DFT results

Within B3LYP, ideal β-cristobalite GeO2 is found to have a calculated minimum direct energy gap of 4.575 eV. Experimentally, GeO2 (rutile, P42/mnm) has a band gap of 4.68 eV.
Within HSE06@PBE, pyrite-type MgTe2 [Pa-3] is found to have a calculated minimum direct energy gap of 1.788 eV.
Within PBE0@PBE, a 2D form of Mo1 O6 Te1 Zn1 is found to have a calculated minimum direct energy gap of 5.380 eV.
C1 Ca4 Cl4 [I4/mmm, no. 139] was studied in PBE, where its calculated minimum direct energy gap equals 0.840 eV.
Within HSE06, 6H-SiC is found to have a calculated minimum direct energy gap of 4.168 eV. As measured, SiC (cubic, F-43m) has a smallest direct gap of 6.0 eV (300 K).
F8 Ga1 K4 Li1 [C2/m, no. 12] was studied in HSE06@PBE, where its calculated minimum direct energy gap equals 6.886 eV.
Within r2SCAN, ordered Hf0.4Zr0.6O2 [C2/m, no. 12] (under +1.5% shear between [001] and [010]) is found to have a calculated minimum direct energy gap of 4.118 eV.
Within mBJ, Ca2 O7 Ta2 [Fd-3m, no. 227] (biaxially strained by +1.5% in the (111) plane) is found to have a calculated minimum direct energy gap of 3.105 eV.
Within HSE06@PBE, 1T-HfS2 (+2% [1-100] uniaxial strain) is found to have a calculated minimum direct energy gap of 2.763 eV.
Pd1 Pt1 Se4 [P21/c, no. 14] was studied in HSE06@PBE, where its calculated minimum direct energy gap equals 1.281 eV.
B5 Ga1 N4 P2 [Cm, no. 8] (external pressure of 1 GPa) was studied in GFN1-xTB (tight binding) (remark: doubtful: the gap is so narrow that the bands may be crossed or inverted), where its calculated minimum direct energy gap equals 0.507 eV.
A 2D form of In1 Sb1 Te3 (constrained to the BiSbTe3 lattice) was studied in HSE06, where its calculated minimum direct energy gap equals 1.444 eV.
Within mBJ, Ag2 Bi1 O3 [Pc, no. 7] is found to have a calculated minimum direct energy gap of 1.226 eV. Experimentally, Ag2 Bi1 O3 (orthorhombic Pnn2) has a band gap of 1.25 eV (ceramic, spectroscopic ellipsometry).
rock-salt AgCl (biaxially strained by -0.5% in the (001) plane) was studied in TASK, where its calculated minimum direct energy gap equals 4.943 eV. In experiments on unstrained AgCl (Fm-3m), the smallest direct gap is 5.1 eV (roughly, at an unstated temperature, from the absorption edge).
Within HSE06@PBE, SnGe3O8 [Cmmm] is found to have a calculated minimum direct energy gap of 2.997 eV.
ordered WS1.5Te0.5 [P-3m1, no. 164] was studied in HSE06@PBE, where its calculated minimum direct energy gap equals 1.988 eV.
Within PW91, O6 Sn1 Sr2 Ti1 [Pmm2, no. 25] (external pressure of 7.5 GPa) is found to have a calculated minimum direct energy gap of 2.640 eV.
Mg1 S3 Te1 Zn3 [P3m1, no. 156] was studied in LAK, where its calculated minimum direct energy gap equals 1.129 eV.
Within PBE+D3(BJ), Mg2GeSiN4 [P21] is found to have a calculated minimum direct energy gap of 3.849 eV.
gamma-GaSe [R3m] (-1.6% biaxial strain in the (0001) plane) was studied in HSE06@PBE (remark: doubtful: the step to a band edge, which was taken from another method's bands, may not hold here), where its calculated minimum direct energy gap equals 1.849 eV. In the lab, unstrained GaSe (R3m) shows a band gap of 2.0 eV.
La1 Lu1 O3 [P3m1, no. 156] (biaxially strained by -1% in the (0001) plane) was studied in HSE06@PBE, where its calculated minimum direct energy gap equals 6.356 eV. In experiments on La1 Lu1 O3 (Pnma), the optical gap is 5.6 eV (at an unstated temperature, on a single crystal).
Within HSE06, Ba2ScTaO6 [Pmm2] is found to have a calculated minimum direct energy gap of 2.887 eV. Measurements on Ba2ScTaO6 (Fm-3m) find a band gap of 4.66 eV (powder, diffuse reflectance).
Within PBE, Ge1 O8 Si2 Sn1 [P2/m, no. 10] (+1% [010] uniaxial strain) is found to have a calculated minimum direct energy gap of 2.054 eV.
Within MS2, La1 O3 Y1 [R-3c, no. 167] is found to have a calculated minimum direct energy gap of 4.728 eV.
Ba1 S2 Sn1 [P21/c, no. 14] (-1% [010] uniaxial strain) was studied in HSE06@PBE, where its calculated minimum direct energy gap equals 2.478 eV. Measurements on unstrained Ba1 S2 Sn1 (monoclinic, P21/c) find a band gap of 2.4 eV.
Within PBE, Ba1 O6 Sr1 Ti2 [P4/mmm, no. 123] (biaxially strained by -1.2% in the (100) plane) is found to have a calculated minimum direct energy gap of 2.104 eV. When Ba1 O6 Sr1 Ti2 (alloy, Pm-3m) is measured, the smallest direct gap is 3.96 eV (film, optical transmittance).
Within PBE, O2 Sn1 [I4/mmm, no. 139] is found to have a calculated minimum direct energy gap of 1.595 eV. In the lab, O2 Sn1 (rutile, P42/mnm) shows a band gap of 3.8 eV (powder, UV-vis-NIR diffuse reflectance).
Within PBE, Ag1 In1 Se1 Te1 [I212121, no. 24] (biaxially strained by -1.6% in the (001) plane) (remark: doubtful: the gap is so narrow that the bands may be crossed or inverted) is found to have a calculated minimum direct energy gap of 0.054 eV.
A 2D form of Cr1 S2 was studied in HSEsol, where its calculated minimum direct energy gap equals 1.413 eV.
Within HSE06@PBE, Ge2 N2 O1 [Cmc21, no. 36] (-1.2% [001] uniaxial strain) is found to have a calculated minimum direct energy gap of 4.175 eV.
Fe2 O14 P4 Sr1 [P-1, no. 2] (↑↓↑↓ spin stacking of (001) planes) was studied in HSEsol, where its calculated minimum direct energy gap equals 3.726 eV and its maximum spin magnetic moment on a single atom equals 4.297 μ_B.
Within PBE+D3(BJ), S1 Se1 W1 [P-6m2, no. 187] (constrained to the ReSSe lattice) is found to have a calculated minimum direct energy gap of 1.277 eV. When S1 Se1 W1 (alloy, P63/mmc) is measured, the optical gap is 1.77 eV (1 layer, micro-photoluminescence peak).